At the DD-r2SCANH with spin-orbit coupling level, GaGeO3 (space group P-31m) shows an energy by which the lowest direct gap exceeds the band gap with the DD-r2SCANH functional of 0.08 eV.

At the r2SCANh level, Al$_{2}$GeO$_{5}$ (space group Cmcm) (remark: without LO-TO splitting) shows a highest phonon wavenumber at q = 0 (without LO–TO splitting) of 938 1/cm.

At the r2SCAN, from the optical spectrum level, Li$_{2}$CuSn (space group F$\bar{4}$3m) shows a plasma frequency ω$_{p}$ of the free electrons of 6.81 eV.

According to phonons at Γ and the response to a field (r2SCAN+D4), α-germanium selenide (space group Pnma) has an AMSET input static dielectric constant ε$_{0}$ of 18.0 and an effective phonon energy for polar optical scattering of 26 meV.

According to r2SCAN meta-GGA, Zn$_{3}$BeS$_{4}$ (space group I$\bar{4}$2m) (temperature: 300) has a phonon thermal conductivity along the c axis at room temperature from r2SCAN Boltzmann transport calculations of 19.68 W/(m K).

According to r2SCAN meta-GGA, V$_{2}$WMo (space group Fm$\bar{3}$m) has a magnetic moment of 0.0 μ_B/atom.

At the r2SCAN meta-GGA level, Tl$_{2}$MgCl$_{4}$ (space group I4/mmm) shows a ΔH$_{f}$ of -1.6 eV atom⁻¹.

According to HSE06 hybrid DFT, K$_{2}$CaP$_{2}$O$_{6}$ (space group C2/m) has a theoretical band-gap energy of 6.6 eV.

According to r2SCAN+rVV10, LaCuO3 (space group R-3c) has a ΔH$_{f}$ of -2.3 eV atom⁻¹.

According to r2SCAN meta-GGA, LaTa$_{2}$Ir$_{2}$ (space group I4/mmm) has a volume per atom of 21 Å^3/atom.

According to r2SCAN meta-GGA, a (001) slab of rubidium ozonide (space group P2$_{1}$/c) (remark: may be polar) has a surface formation energy of 0.1 J m⁻².

At the r2SCAN+rVV10 level, Sr$_{2}$ZnGe$_{2}$O$_{7}$ melilite shows a D$_{calc}$ of 4.71 g/cc, an energy above the lowest-energy combination of other phases of -16 meV/atom and an atomisation energy per atom of 5.21 eV atom⁻¹.

At the HSE06 hybrid DFT level, KMgBi (space group P4/nmm) shows a theoretical band-gap energy of 1.1 eV. In the lab, it shows a band gap of 0.02 eV (single crystal, 5.2 K, scanning tunnelling spectroscopy).

At the BSE on r2SCAN level, potassium tetracyanothallate(III) (space group I4$_{1}$/a) shows a linear dichroism in N K-edge XAS of 0.52 Mb and an E$_{CBM}$ − E$_{peak}$ for the first N K-edge XANES peak (BSE) of 4.5 eV.

At the r2SCAN meta-GGA level, CaLaPt2 (space group Amm2) shows a magnetic moment of 0.0 μ_B/atom.

At the r2SCAN meta-GGA level, a (310) slab of Hf$_{2}$Co (space group I4/mcm) shows a WF of 3.8 eV.

According to BSE on r2SCAN, AgTaWO$_{6}$ (space group R3) has a linear dichroism in O K-edge XAS of 0.77 Mb and an E$_{CBM}$ − E$_{peak}$ for the first O K-edge XANES peak (BSE) of 1.0 eV.

According to isotropic Eliashberg theory in r2SCAN, AlB2-type scandium diboride (space group P6/mmm) has a superconducting transition temperature from isotropic Eliashberg theory of 0.1 K.

According to an optimally tuned hybrid (PBE-based), Li2CdI4 (space group I-42m) has a tuned amount of Fock exchange in the short range of 49.0 % and a spread of the Wannier function used for tuning of 2.37 Å².

According to r2SCAN meta-GGA, La$_{2}$GaP (space group Cmcm) has a D$_{calc}$ of 5.48 g/cc, an energy above the lowest-energy combination of other phases of 11 meV/atom, an atomisation energy per atom of 4.77 eV atom⁻¹ and a Fermi-level density of states of 0.55 per eV per atom.

At the r2SCAN meta-GGA level, MgHgZn$_{2}$Se$_{4}$ (space group I$\bar{4}$2m) shows a D$_{calc}$ of 5.54 g/cc, an energy above the lowest-energy combination of other phases of 20 meV/atom and an atomisation energy per atom of 2.74 eV atom⁻¹.

At the r2SCAN+rVV10 level, HgBiAs (space group Cm) shows a volume per atom of 28 Å^3/atom.

At the r2SCAN+rVV10 level, CuZn3InS5 (space group P1) shows a maximum directional lattice thermal conductivity at room temperature from the Boltzmann transport equation with r2SCAN of 13.44 W/(m K).

At the r2SCAN meta-GGA level, Mg$_{2}$Cd$_{5}$In$_{5}$ (space group C2/m) shows a volume per atom of 23 Å^3/atom.

According to Boltzmann equation in r2SCAN+U, pseudobrookite-type cobalt dititanate (remark: without scattering by spins) has a maximum-to-minimum directional phonon thermal conductivity ratio at room temperature from r²SCAN+U of 1.12, a smallest eigenvalue of the κ$_{lat}$ tensor (r2SCAN+U, T = 300 K) of 8.32 W/(m K) and a κ$_{l}$,avg (300 K, phonon BTE, r2SCAN+U) of 8.71 W/(m K). When it is measured, the thermal conductivity is 3.045 W/(m K) (polycrystal, 295 K, transient plane source).

At the r2SCAN+rVV10 level, La$_{6}$TcCo (space group P$\bar{3}$1m) shows a magnetic moment of 0.0 μ_B/atom.

According to r2SCAN, for the best-conducting or the mean polarisation, TiTaC$_{2}$ (space group P4/mmm) (remark: above a zero of ε1 at 1.73 eV that is too damped to count) has a first plasmon energy E$_{p}$ (best-conducting or mean polarisation) of 23.34 eV.

According to r2SCAN meta-GGA, CsMgScS$_{3}$ (space group Cmcm) has a modulus of elasticity in shear of 21 GPa and a modulus of elasticity of 51 GPa.

According to derived from HSE06, and from the Bethe-Salpeter equation (on r2SCAN's bands, from G0W0's gap), with any spin-orbit correction, ZnTa2O6 (space group Imm2) has a first bright exciton energy with spin-orbit correction of 4.62 eV.

According to r2SCAN meta-GGA, a (100) slab of Ca$_{3}$Bi$_{4}$ (space group Fdd2) has a WF of 4.0 eV.

According to HSE06, with r2SCAN's spin-orbit correction, Rb2PbO3 (space group Cmc21) has a theoretical photodiode band gap of 2.74 eV.

According to r2SCAN meta-GGA, Hf$_{2}$TiN$_{2}$ (space group R3m) has a D$_{calc}$ of 11.05 g/cc, an atomisation energy per atom of 6.99 eV atom⁻¹ and a Fermi-level density of states of 0.276 per eV per atom.